Calculated properties

Ga2ScIn3N6 (C2) was studied in LDA, where its reciprocal of the direction-averaged inverse hole effective mass equals 0.631 mₑ.
ScGaN2 (#156) (lattice fixed to that of ScAlN2) was studied in PBE (remark: doubtful), where its reciprocal of the direction-averaged inverse hole effective mass equals 2.362 mₑ.
A sheet of MnI2 (+2% uniaxial strain along a shortest lattice vector) was studied in MS2 (remark: doubtful), where its reciprocal of the direction-averaged inverse hole effective mass equals 0.640 mₑ.
Within PBEsol, BaPbTi2O6 (#107) (ε_biax = +1.6% in the (001) plane, all other strains zero) is found to have a reciprocal of the direction-averaged inverse hole effective mass of 0.965 mₑ, a strain-induced change in total energy of 6.660 meV atom⁻¹ and a ⟨σ_∥⟩ (tension positive) of 5.469 GPa.
Within AM05, MgZn3Se2Te2 (#156) (+1.6% (0001) biaxial strain) is found to have a reciprocal of the direction-averaged inverse hole effective mass of 0.338 mₑ, a strain-induced change in total energy of 3.859 meV atom⁻¹ and a ⟨σ_∥⟩ (tension positive) of 1.382 GPa.
Within PBEsol, PbCa2F6 (P-3m1) is found to have a reciprocal of the direction-averaged inverse hole effective mass of 4.410 mₑ, a VRH shear modulus G of 31.41 GPa, a Hill-averaged Young's modulus of 83.46 GPa, an elastic constant C11 of 115.3 GPa and an elastic constant C12 of 60.32 GPa.
HfZrSnSe6 (#156) was studied in PBE+D3(BJ) (remark: doubtful: the gap is so narrow that the bands may be inverted), where its reciprocal of the direction-averaged inverse hole effective mass equals 0.465 mₑ.
Within r2SCAN, cesium thallium trichloride (#225) (-2% (001) biaxial strain) is found to have a reciprocal of the direction-averaged inverse hole effective mass of 0.555 mₑ, a strain-induced change in total energy of 4.985 meV atom⁻¹ and a ⟨σ_∥⟩ (tension positive) of -1.074 GPa.
Within PBEsol, Li2PbGeS4 (I-4) (-3% biaxial strain in the (001) plane) is found to have a reciprocal of the direction-averaged inverse hole effective mass of 1.028 mₑ, a strain-induced change in total energy of 4.415 meV atom⁻¹ and a ⟨σ_∥⟩ (tension positive) of -1.001 GPa.
As measured, PbS (Fm-3m) has a hole mass of 0.1 m_e. Within PBE, galena (lead sulfide) (#225) is found to have a reciprocal of the direction-averaged inverse hole effective mass of 0.149 mₑ.
Within mBJ, TiWO5 (#5) (remark: doubtful) is found to have a reciprocal of the direction-averaged inverse hole effective mass of 3.810 mₑ.
barium monoferrite (BaFe2S4) (I4/m) (+2.4% biaxial strain in the (001) plane, other dimensions held) was studied in AM05, where its reciprocal of the direction-averaged inverse hole effective mass equals 2.126 mₑ and its maximum site-projected spin moment equals 2.726 μ_B.
MoSSe (#8) (+1.5% (100) biaxial strain) was studied in PBE+D3(BJ), where its reciprocal of the direction-averaged inverse hole effective mass equals 0.759 mₑ, its strain-induced change in total energy equals 5.965 meV atom⁻¹ and its ⟨σ_∥⟩ (tension positive) equals 3.537 GPa.
When unstrained CdS (P63mc) is measured, the hole mass is 0.8 m_e (density-of-states). wurtzite cadmium sulfide (-1.2% (11-20) biaxial strain) was studied in PBEsol, where its reciprocal of the direction-averaged inverse hole effective mass equals 0.333 mₑ, its strain-induced change in total energy equals 1.985 meV atom⁻¹ and its ⟨σ_∥⟩ (tension positive) equals -0.924 GPa.
Within PBE+D3(BJ), Mo4S6SeTe (#6) (+1.5% [010]/[001] shear strain) is found to have a reciprocal of the direction-averaged inverse hole effective mass of 0.882 mₑ, a strain-induced change in total energy of 0.275 meV atom⁻¹ and a τ of 0.325 GPa.
Within PBE, Ga5PAs4 (#160) is found to have a reciprocal of the direction-averaged inverse hole effective mass of 0.065 mₑ.
Measurements on unstrained CaMg2Bi2 (P-3m1) find a hole mass of 0.46 m_e (single crystal, density-of-states mass from room-temperature Seebeck and Hall data). CaMg2Bi2 (#164) (ε_biax = +1% in the (0001) plane, all other strains zero) was studied in PBE+D3(BJ), where its reciprocal of the direction-averaged inverse hole effective mass equals 0.096 mₑ, its strain-induced change in total energy equals 1.870 meV atom⁻¹ and its ⟨σ_∥⟩ (tension positive) equals 0.986 GPa.
Cu2InAlSe4 (#164) (uniaxially strained by +2.25% along [11-20]) was studied in PBE, where its reciprocal of the direction-averaged inverse hole effective mass equals 0.652 mₑ, its strain-induced change in total energy equals 1.723 meV atom⁻¹ and its uniaxial tensile stress (negative in compression) equals 1.011 GPa.
LiCuS (#194) (ε_biax = +3% in the (0001) plane, all other strains zero) was studied in r2SCAN, where its reciprocal of the direction-averaged inverse hole effective mass equals 0.347 mₑ, its strain-induced change in total energy equals 19.75 meV atom⁻¹ and its ⟨σ_∥⟩ (tension positive) equals 6.577 GPa.
Within GFN1-xTB (tight binding), BN (Fmm2) (-1% uniaxial strain along [010]) (remark: doubtful) is found to have a reciprocal of the direction-averaged inverse hole effective mass of 1.363 mₑ.
Mg2SbCl (#160) was studied in PBE+D3(BJ) (remark: doubtful), where its reciprocal of the direction-averaged inverse hole effective mass equals 0.236 mₑ.
Within PBEsol, Tl3AsSe2S (#8) is found to have a reciprocal of the direction-averaged inverse hole effective mass of 0.440 mₑ.
In3Ga2AlN6 (P3m1) was studied in PBE (remark: doubtful: the gap is so narrow that the bands may be inverted), where its reciprocal of the direction-averaged inverse hole effective mass equals 0.266 mₑ.
Within r2SCAN, Ga3AlP3As (#8) (+3% (001) biaxial strain) is found to have a reciprocal of the direction-averaged inverse hole effective mass of 0.213 mₑ.